Simulation summary

Compound	Space group	Case	Functional	Remark	Result	experimental value
In2Ga2P3Sb	Cmm2	-	DFT-PBEsol	-	lattice parameter along the a axis 8.175 Å; unit-cell parameter b 8.248 Å; cell parameter along the c axis 5.858 Å; density ρ 4.908 g/cm³; average nearest-neighbor distance ⟨d_NN⟩ 2.466 Å	-
HfTiV2O8	Cm	-	LDA+U	-	net spin moment 0.17 μ_B/atom	-
antiperovskite Sc3InN	Pm-3m	-0.5% biaxial strain in the (001) plane	DFT-PBE	-	near-Fermi-level density of states (DOS, window half-width ≈ 0.2 eV) 0.490 states/eV per atom; strain energy E_s 0.673 meV atom⁻¹; average in-plane stress (σ_xx + σ_yy)/2 (tensile > 0) -1.214 GPa	-
rutile MgF2	P42/mnm	-2.4% biaxial strain in the (001) plane	PET-OMAD-S (machine-learned potential)	-	mean atomic volume 10.6 Å³ per atom	unstrained MgF2 (P42/mnm): volume 10.73 Å³/atom (diffraction)
Y2ScInN4	P2/m	-	PET-OMat-S (machine-learned potential)	-	G_Hill 100.5 GPa; modulus of elasticity (Hill average) 250.7 GPa; Poisson's ratio (Hill) 0.247; longitudinal acoustic velocity (polycrystalline average) 7.032 km/s; isotropic aggregate V_S 4.077 km/s; θ_D from the mean sound velocity 565.6 K	-
ScInN2	Cm	uniaxially strained by -2.4% along [100]	DFT-PBEsol	-	first-shell In bond distance (max.) 2.353 Å; average strain perpendicular to the loading direction 0.750 %	-
InGa2PAs2	P3m1	-	TPSS	doubtful: it includes the strain energy of another functional's geometry	E_f -0.25 eV/atom	-
quartz-type germanium dioxide	-	-	DFT-r2SCAN	-	bulk modulus 41 GPa	bulk modulus 26.5 GPa (quartz structure, isothermal, fitted pressure derivative 16.8, static compression)
EuPd2Ge2	P4/nmm	-0.75% biaxial strain in the (110) plane	PET-OMat-S (machine-learned potential)	-	strain energy E_s 0.547 meV atom⁻¹; average in-plane stress (σ_xx + σ_yy)/2 (tensile > 0) -0.586 GPa	-
CrTiTaN3	P-3m1	-	DFT (LDA)	doubtful: it includes the strain energy of another functional's geometry	E_f -1.38 eV/atom	-
rock-salt titanium monoxide	-	-	MACE-MPA-0 (machine-learned potential)	-	E_f -2.51 eV/atom	formation enthalpy -519 kJ/mol (cubic, 298 K)
HfTa2C3	C2/m	-	DFT-PBE	-	near-Fermi-level density of states (DOS, window half-width ≈ 0.4 eV) 0.282 states/eV per atom	-
Sn7Ge	P-43m	-	PET-OMat-S (machine-learned potential)	-	bulk modulus 36 GPa	-
Y2ScGaN4	I4/mmm	-	DFT-PBE	-	density ρ 5.530 g/cm³; average nearest-neighbor distance ⟨d_NN⟩ 2.320 Å; lattice parameter along the a axis 4.708 Å; cell parameter along the c axis 9.441 Å; average Ga-site bond length (6 nearest neighbors) 2.389 Å	-
Cu3Fe3MoO8	R-3m	-	PBE+U	-	mean atomic volume 13.7 Å³ per atom	-
PbAl2TiO6	P4/mmm	-	DFT-HSE06	-	calculated minimum direct band gap 1.867 eV	-
Ge3Sn3N8	P-6	-	DFT-PBE	-	calculated energy gap 0.57 eV	-
In4Se3S	P3m1	-	DFT (LDA)	without LO-TO splitting	highest optical phonon frequency at Γ 269 cm⁻¹	-
Na2SrV4O12	P4/nbm	+3% uniaxial strain along [110]	MACE-MPA-0 (machine-learned potential)	-	strain energy E_s 2.441 meV atom⁻¹; uniaxial stress (tension positive) 1.701 GPa	-
delta-tantalum nitride	-	-	PBE+SOC	-	near-Fermi-level density of states (DOS, window half-width ≈ 0.2 eV) 0.368 states/eV per atom; average Fermi velocity 10.01 10⁵ m/s	-
TaPtS3Se	-	two-dimensional structure, biaxially strained in plane by -2%	DFT-r2SCAN	doubtful	workfunction 4.98 eV	-
Hf3SnSe2S6	-	two-dimensional structure, biaxially strained in plane by +0.75%	DFT-PBEsol	-	average nearest-neighbor distance ⟨d_NN⟩ 2.570 Å; out-of-plane distance between the outermost atoms 3.261 Å; shortest center-to-vertex distance in the Hf coordination polyhedron 2.538 Å; first-shell Hf bond distance (max.) 2.680 Å	-
B2Nb2SO7	Cm	-1% biaxial strain in the (010) plane	PBE0@PBE	-	calculated minimum direct band gap 3.212 eV	-
La2NiZnSb4	P-4m2	-0.8% biaxial strain in the (110) plane	DFT-PBEsol	-	out-of-plane strain ε_⊥ for the (110) orientation 0.644 %	-